Relaxed structures from a DFT study of Ga on Si's site in Si3N4 (P63/m)

They can include metastable forms and reference structures, such as a clean host or a free molecule. Learned potentials proposed many of the starting structures, and made any amorphous part.

A periodic cell (GaN48Si35, charge +1), relaxed in HSE06:
84
Lattice="3.8028 -6.5866 5.8122 -7.6055 0 5.8122 -3.8028 -6.5866 -5.8122" pbc="T T T"
N -2.796 -8.758 -2.17
N -6.222 -6.431 -2.164
N -2.398 -4.598 -2.197
N -1.105 -11.033 -0.848
Si -3.597 -9.271 -0.722
N -5.182 -8.575 -0.721
N -8.989 -6.818 -0.745
N -1.439 -6.768 -0.731
Si -6.172 -5.461 -0.743
Si -1.583 -5.036 -0.737
N -4.793 -4.426 -0.712
N -1.379 -1.963 -0.744
Ga -0.232 -10.578 0.719
N -7.604 -8.783 0.742
N -2.791 -8.759 0.735
N 0.019 -8.654 0.724
Si -6.02 -8.11 0.723
Si -8.985 -7.74 0.727
Si -1.45 -7.667 0.726
N -6.189 -6.382 0.718
N -2.403 -4.594 0.727
Si -3.995 -3.92 0.731
N -3.797 -2.205 0.693
Si -2.209 -1.527 0.717
Si -2.402 -12.075 2.207
N -3.832 -10.993 2.235
Si -3.6 -9.222 2.189
N -5.193 -8.56 2.186
N -8.986 -6.812 2.194
N -1.434 -6.765 2.18
Si -6.197 -5.438 2.173
Si 1.387 -5.409 2.183
Si -9.158 -5.083 2.167
Si -1.582 -5.036 2.184
N -7.567 -4.396 2.153
N -4.797 -4.427 2.175
N 0.008 -4.375 2.207
Si -7.377 -2.685 2.172
Si 0.214 -2.66 2.177
N -1.377 -1.978 2.172
N -1.088 -11.04 2.297
N -0.001 -8.796 3.533
N -6.247 -11.217 3.629
Si -7.841 -10.514 3.625
Si -0.203 -10.529 3.634
N -2.782 -8.74 3.623
Si -6.016 -8.094 3.643
Si 1.595 -8.107 3.61
Si -9 -7.742 3.646
Si -1.372 -7.732 3.614
N -6.19 -6.376 3.632
N 1.348 -6.398 3.608
N -2.417 -4.611 3.64
Si -4.005 -3.921 3.625
N -6.582 -2.181 3.623
N -3.799 -2.216 3.612
Si -2.212 -1.558 3.632
Si -5.172 -1.179 3.624
N -7.607 -8.784 3.737
N -3.773 -10.984 4.94
Si -5.393 -11.695 5.064
Si -3.579 -9.238 5.067
N -5.159 -8.539 5.084
N -1.404 -6.805 5.076
Si 1.355 -5.458 5.068
Si -6.215 -5.405 5.073
Si -1.614 -5.085 5.094
N -7.597 -4.377 5.081
N -4.816 -4.396 5.07
Si -7.392 -2.662 5.078
N -0.026 -4.402 5.175
N -6.096 -11.238 6.521
N -2.773 -8.784 6.522
Si -5.929 -8.027 6.536
Si -1.371 -7.758 6.522
N 1.391 -6.389 6.542
N -6.15 -6.331 6.532
N -2.45 -4.638 6.541
Si -4.024 -3.906 6.526
N -6.592 -2.161 6.535
N -5.15 -8.537 7.98
N -1.411 -6.815 7.979
Si -1.665 -5.115 7.994
N -4.824 -4.387 7.971
